crystal  space group  system  theory  result  experiment
Na3SbO  P21, no. 4  (001) slab  r2SCAN+rVV10  surface formation energy 0.5 J/m²  -
Cd2Zr3O8  C2/m, no. 12  -  HSE06  calculated bandgap 4.8 eV  -
ThUPt2  Pmmn, no. 59  -  r²SCAN  ρ 14.93 g cm⁻³; formation energy with respect to competing phases 3 meV/atom; cohesive energy (E_coh) 6.76 eV atom⁻¹; total DOS at the Fermi energy 0.91 per eV per atom  -
Sr4As2O  I4/mmm  (110) surface  r2SCAN+rVV10  surface formation energy 0.8 J/m²  -
X2-Y2SiO5  -  -  r²SCAN  heat of formation -3.7 eV atom⁻¹  formation enthalpy -2868 kJ/mol (high-temperature drop solution calorimetry)
Sr3InN3  P63/m, no. 176  -  HSE06  calculated minimum direct band gap 1.31 eV; calculated band-gap energy (incl. SOC) 1.16 eV  -
NiPd2Si3  Pnma, no. 62  -  r²SCAN  volume per atom 14 Å³ per atom  -
SrAg2O4  P42/mmc, no. 131  (310) slab  r²SCAN  surface formation energy 0.8 J/m²  -
Zr10N12Te3  P-3m1, no. 164  -  r²SCAN  calculated bandgap 0.0 eV  -
Sm2ReBC  Pnma, no. 62  -  r²SCAN  ρ 9.14 g cm⁻³; formation energy with respect to competing phases 88 meV/atom; total DOS at the Fermi energy 0.43 per eV per atom  -
spinel CuAl5S8  -  -  HSE06  calculated bandgap 2.5 eV  -
La2ScGaO6  P21/c, no. 14  (010) slab  r²SCAN  surface formation energy 1.3 J/m²  -